Cl3Cu2Rb [Cmcm, No. 63] was studied in HSE, where its computed VBM–CBM gap equals 3.73 eV. Co2Cs5O8 [C2/m, No. 12] was studied in r²SCAN+U, where its volumetric mass density equals 4.38 g cm⁻³ and its energy relative to competing phases equals 43 meV per atom. Br6Cs2InSn [P4/mmm, No. 123] was studied in r²SCAN+rVV10, where its volumetric mass density equals 4.32 g cm⁻³, its energy relative to competing phases equals 41 meV per atom, its cohesion energy equals 3.03 eV atom⁻¹ and its total density of states (TDOS) at EF equals 0.05 per eV per atom. Br5CoCs6Se2 [I-4m2, No. 119] was studied in r²SCAN, where its volumetric mass density equals 4.60 g cm⁻³, its cohesion energy equals 3.09 eV atom⁻¹ and its total density of states (TDOS) at EF equals 0.196 per eV per atom. AlLiS2 [I-42d, No. 122] was studied in r²SCAN, where its average volume per atom equals 19.8 A^3/atom. Within r²SCANh, Na4P2S6 [C2/m, No. 12] is found to have an average volume per atom of 22.7 A^3/atom. Within r²SCAN, CuF5Fe [P-1, No. 2] is found to have a volumetric mass density of 4.31 g cm⁻³, an energy relative to competing phases of 42 meV per atom and a cohesion energy of 4.09 eV atom⁻¹. Within r²SCAN+U, Br6Cs2NbV [P-3m1, No. 164] is found to have an average volume per atom of 32.8 A^3/atom. Ca5Cl10In2Te3 [R-3m, No. 166] was studied in HSE, where its computed VBM–CBM gap equals 0.00 eV. Within r²SCAN, Mn5Rb2S6 [Cm, No. 8] is found to have a volumetric mass density of 3.16 g cm⁻³, an energy relative to competing phases of 52 meV per atom and a cohesion energy of 3.92 eV atom⁻¹. Within r²SCAN, ordered Ba1.5Sr0.5TiReO6 [P6_3/mmc, No. 194] is found to have an average volume per atom of 13.0 A^3/atom. CsGeBr3 [Ama2] was studied in a learned potential, harmonic, on a structure that the potential relaxed and DFT didn't, where its lowest Γ-point optical phonon frequency from a machine-learned potential (negative if imaginary) equals -12 cm⁻¹, its ML-potential frequency of the top Gamma-point phonon excluding the LO shift equals 239 cm⁻¹, its MLIP-predicted frequency of the softest cell-doubling mode (negative for an unstable mode) equals -12 cm⁻¹, its largest imaginary phonon frequency from a machine-learning potential (given as negative, 0 if none) equals -12 cm⁻¹ and its MLIP maximum phonon frequency equals 249 cm⁻¹. In the lab, CsGeBr3 (R3m) shows a highest zone-centre phonon of 160 cm⁻¹ (powder, unpolarised Raman).